Simulation summary

* Na3H2At (I4/mmm): r²SCAN mean electronic relative permittivity 3.416, long-wavelength refractive index (mean over directions) 1.848, birefringence (extraordinary less ordinary index) 0.009
* Ba2IrO4 (I4/mmm, No. 139), ε_biax = +1% in the (110) plane: LAK calculated band gap 0.00 eV; vs observed: Ba2IrO4 (I4/mmm): band gap 0.11 eV (film, 295 K, optical absorption edge)
* ordered TiGe0.5Si1.5 (P4/mmm, No. 123), keeping the W2GeSi3 lattice: optB88-vdW density of states within about 0.4 eV of the Fermi level 0.880 states/eV per atom
* Cu2Zn4AlSi (P-6m2): HSE12s calculated band gap 0.00 eV
* AlB2-type chromium diboride (P6/mmm, No. 191): HISS lowest optical phonon at the zone centre (negative if imaginary) 447.9 cm⁻¹
* CdZnO2 (I-42d): r²SCAN+rVV10 volume 13.7 Å³/atom
* CsZnSb (F-43m, No. 216): PBEsol volume 33.0 Å³/atom
* InAlSSe (Pm, No. 6): r²SCANh calculated band gap 2.21 eV
* ScNbP2 (R-3m, No. 166): r²SCAN+SOC volume 17.2 Å³/atom
* Zr2Sn (I4/mmm, No. 139): r²SCAN density of states within about 0.2 eV of the Fermi level 0.532 states/eV per atom, mean Fermi velocity 2.975 10⁵ m/s, shear modulus (Hill average) 53.56 GPa, Young's modulus (Hill average) 138.2 GPa, elastic constant C11 152.1 GPa, elastic constant C12 109.7 GPa
* TiMo (Cmme, No. 67): r²SCAN volume 16.3 Å³/atom
* Cs3AuBr2 (I4/mmm): r²SCAN+rVV10 formation energy -1.53 eV/atom